Computed values

Formula  Symmetry  Case  Method  Remark  Calculated band gap [eV]  lab value
RhScLiSb  F-43m  -  r²SCAN50  -  2.9  -
TiHfOS  P-3m1  -  hybrid DFT (HSE06)  -  0.0  -
AlGaN2  P4/nmm  sheared by +4.5% between the [110] and [001] axes  TASK  -  3.3  -
Mo3SSe4Te  Cm  -3.6% biaxial strain in the (100) plane  GFN1-xTB (tight binding)  doubtful: it relaxed to a cell whose proportions differ from the given one's by over 8%  0.8  -
PbZnF6  R-3  -  mBJ  -  3.3  -
tetradymite (Bi2Te2S)  R-3m  -1% uniaxial strain along [11-20]  rev-vdW-DF2  -  0.4  unstrained Bi2Te2S (R-3m): band gap 0.22 eV (polycrystal, from the Seebeck coefficient against temperature)
SrO2 (strontium peroxide)  Cmcm  using the CaO2 cell parameters  MVS  -  3.2  -
Sr2LaAgF8  I4/mmm  on the lattice of Ca2LaAgF8  RS-DDH  -  7.8  -
Ga3P2As  P3m1  (0001)-plane biaxial strain: -0.75%  PBE0@PBE  -  2.6  -
Zn2MnBa2As2O2  I4/mmm  (001)-plane biaxial strain: -0.5%  DFT (r2SCAN)  -  0.0  -
Li2GeS3 (lithium metathiogermanate)  Cc  -  hybrid DFT (HSE06)  -  3.6  -
B1 lithium bromide  -  -  DFT (r2SCAN)  -  6.1  band gap 7.6 eV